Computed values

formula & space group & system & experiment & functional & calculated minimum direct band gap [eV] \\
\hline
epsilon-InSe & P-6m2 & +1.12% shear strain between [1-100] and [0001] & unstrained InSe (P-6m2): band gap = 1.31 eV (4 K, near-band-edge photoluminescence peak) & DD-RSH-CAM & 1.502 \\